At the r²SCAN level, Y2Ni2Hg (#71) shows a mean atomic volume of 20 Å³/atom.

At the r2SCANh level, Cu2HgGeSeS3 (Cm) shows a mean atomic volume of 21 Å³/atom.

At the r2SCAN+U level, rutile GeO2 shows a mean atomic volume of 9 Å³/atom. In the lab, it shows a volume of 9.20 Å³/atom (diffraction).

According to GGA-PBEsol, SrNiIn4 (Cmcm) has a mean atomic volume of 23 Å³/atom.

According to rev-vdW-DF2, Sb4O5Cl2 (#14) has a mean atomic volume of 20 Å³/atom. Experiment gives Sb4O5Cl2 (P21/c) a volume of 19.51 Å³/atom (293 K, diffraction).

At the r²SCAN level, orthorhombic SrPbO3 (#62) shows a mean atomic volume of 15 Å³/atom. As measured, it has a volume of 14.54 Å³/atom (diffraction).

At the r²SCAN level, Tb2OSeF2 (#176) shows a mean atomic volume of 16 Å³/atom.

At the r²SCAN level, Cs8NaAu6 (#148) shows a mean atomic volume of 45 Å³/atom.

According to r2SCAN+rVV10, CuMgInTe3 (#122) has a mean atomic volume of 31 Å³/atom.

According to r2SCAN+U, huntite-type CeFe3(BO3)4 has a mean atomic volume of 10 Å³/atom.

At the HSE level, K4BeAs2 (#166) shows a mean atomic volume of 35 Å³/atom. Experiment gives it a volume of 34.33 Å³/atom (diffraction).

According to r²SCAN, HfTi2C3 (Immm) has a mean atomic volume of 11 Å³/atom.

At the r²SCAN level, Sr4Os6O19 (I23) shows a mean atomic volume of 13 Å³/atom.

At the r2SCAN+rVV10 level, NdGaTe2 (#166) shows a mean atomic volume of 32 Å³/atom.

At the r²SCAN level, CdSnSb2 (I-42d) shows a mean atomic volume of 35 Å³/atom.

According to r2SCAN+U, CaCu(SeO3)2 (#15) has a mean atomic volume of 14 Å³/atom.

According to r²SCAN, Ti2NiSi2 (#71) has a mean atomic volume of 14 Å³/atom.

According to r²SCAN, Li3Cu2Al4 (#164) has a mean atomic volume of 13 Å³/atom.

According to r²SCAN, RbSc3Se4 (#194) has a mean atomic volume of 24 Å³/atom.

According to r²SCAN, C15 ZrFe2 has a mean atomic volume of 15 Å³/atom. In the lab, it shows a volume of 14.83 Å³/atom (diffraction).

According to r²SCAN, Sm3CuSi2 (#62) has a mean atomic volume of 24 Å³/atom.

At the r²SCAN level, Pd3CdH (#221) shows a mean atomic volume of 13 Å³/atom.

At the r²SCAN level, HfSn (#198) shows a mean atomic volume of 22 Å³/atom. Measurements on it find a volume of 21.88 Å³/atom (diffraction).

At the r2SCAN+rVV10 level, RbK2Ag3As2 (R-3m) shows a mean atomic volume of 27 Å³/atom.